| Formula | Space group | Case | Method | Remark | Result | measured |
|---|---|---|---|---|---|---|
| V₄Co₂N | No. 227 | - | DFT-r2SCAN | - | spectral bandwidth of optical hyperbolicity 0.00 eV; C*_ab 2; CIELAB L* 80.7; a* -1; b* component in CIE L*a*b* color space -2; lowest plasma energy E_p over electric-field directions 2.11 eV | - |
| Sc₅Ti₃N₈ | No. 166 | - | DFT-r2SCAN | - | phonon-limited resistivity at 300 K along the most conductive direction (r2SCAN, with any spin-orbit correction) 15.57 μΩ-cm; ρ_ph(300 K) × density 75.3 μΩ cm g/cm³ | - |
| RhHgTl₃ | No. 12 | - | r2SCAN+rVV10 | - | V/N 24 Å3/atom | - |
| orthorhombic stannous tungstate | - | - | r2SCANh | - | electronic part of the relative permittivity (ε_el) 5.93; lowest zone-center optical phonon frequency -25 cm-1; highest optical phonon frequency for q → 0 including the nonanalytic term 997 cm-1 | - |
| Li₄Ni₃Ti₃O₇(TeO₆)(TeO₃) | No. 8 | - | DFT-HSE06 | - | calculated bandgap 2.9 eV | - |
| Tl₂BeCl₄ | No. 11 | - | DFT-HSE06 | - | calculated bandgap 4.6 eV | - |
| KIn₂Sb₂ | No. 194 | - | r2SCAN+rVV10 | - | V/N 35 Å3/atom | - |
| P4S3 | Pnma | (110) surface | r2SCAN+rVV10 | - | surface energy 0.1 J m-2 | - |
| ordered ZnSnAs₀.₅P₁.₅ | No. 5 | - | TASK | - | calculated energy difference ΔE_g between the smallest direct and fundamental band gaps in TASK 0.00 eV | - |
| BaTa2O6 | Pbam | - | r2SCANh, of the electrons alone, at long wavelengths | - | linear birefringence 0.162; optical refractive index 2.074 | - |
| K3SbSe4 | R3c | - | derived from AMSET without the carriers' screening of phonons (r2SCAN's bands fitted to HSE06's, with spin-orbit coupling), and from the phonons' Boltzmann equation (r2SCAN+rVV10) | - | ZT_max (n-type, T = 600 K, κ_ph scaled from 300 K) 0.279 | - |
| Li₅NbO₅ | No. 2 | - | DFT-r2SCAN | - | V/N 10 Å3/atom | - |
| LaRhSi | No. 198 | - | phonons alone in r2SCAN, at 300 K | - | electronic mean free path ℓ at T = 300 K from r²SCAN, with any spin–orbit coupling correction included 5.6 nm; phonon contribution to the electrical resistivity at 300 K 73.33 μΩ-cm | - |
| Ag₂CdSnSeS₃ | No. 8 | - | r2SCAN+rVV10 | - | E_form -0.4 eV per atom | - |
| Ca₂ZrN₂ | No. 164 | - | DFT-r2SCAN | - | phonon-limited resistivity at 300 K along the most conductive direction (r2SCAN) 10.75 μΩ-cm; maximum-to-minimum directional resistivity ratio from the r²SCAN functional 16.99; r2SCAN electron-phonon resistivity at 77 K in the Ziman approximation 1.15 μΩ-cm; r2SCAN phonon-limited TCR at 300 K 0.448 % per K; electron transport lifetime τ_tr at 300 K (Drude model, r2SCAN) 24.3 fs; plasma energy ħω_p (r2SCAN) 3.58 eV | - |
| BaRh₂Si₉ | No. 15 | - | DFT-r2SCAN | - | phonon thermal conductivity κ_ph in the direction where it is highest, from the Boltzmann equation with r2SCAN at 300 K 7.22 W m-1 K-1 | - |
| hollandite-type manganese dioxide | - | - | r2SCAN+U | without scattering by spins | r2SCAN+U phonon thermal conductivity in the a direction at 300 K from Boltzmann transport theory 35.97 W m-1 K-1; κ_lat,b (300 K, BTE, r²SCAN+U) 35.97 W m-1 K-1; c-axis lattice thermal conductivity at 300 K from the Boltzmann transport equation with r2SCAN+U 111.13 W m-1 K-1; lattice thermal conductivity along the most conductive direction at 300 K (BTE, r2SCAN+U) 111.13 W m-1 K-1; average κ_L at 300 K without isotope scattering (r2SCAN+U, phonon BTE) 61.11 W m-1 K-1 | thermal conductivity 0.65 W/(m K) (α, 300 K, n-type, hydrothermally synthesized sample) |
| Co3Al2B2 | Cmmm | - | DFT-r2SCAN | - | V/N 10 Å3/atom | - |
| Os₂Ge₃ | No. 116 | - | DFT-r2SCAN | - | V/N 16 Å3/atom | volume 15.02 Å³/atom (diffraction) |
| ilmenite-type magnesium metastannate | - | - | DFT-r2SCAN | - | electronic part of the relative permittivity (ε_el) 3.57; lowest zone-center optical phonon frequency 160 cm-1; highest optical phonon frequency for q → 0 including the nonanalytic term 693 cm-1; mean polar phonon frequency 357 cm-1 | - |
| ScAg₅ | No. 12 | spin-orbit: if heavy | DFT-r2SCAN | - | Allen–Dynes logarithmic average frequency 10.7 meV; λ⟨ω²⟩ (r2SCAN, with any SOC correction) 45 meV² | - |
| Y₂AgHg | No. 225 | - | DFT-r2SCAN | - | density ρ 8.20 g/cc; signed distance to the hull of all other phases (positive above) -1 meV per atom; E_coh per atom 3.36 eV per atom; electronic DOS g(E_F) 0.75 per eV per atom | - |
| CaAg₂Al₃ | No. 191 | - | phonons alone in r2SCAN, at 300 K | - | electron mean free path λ at 300 K (r2SCAN) 16.1 nm | - |
| Sb₄Te₂S | No. 166 | - | HSE06 with spin-orbit coupling | - | SOC-included electronic gap at the HSE06 level 0.18 eV; signed inversion gap at the HSE06 level (positive if normal, negative if inverted) -0.90 eV | - |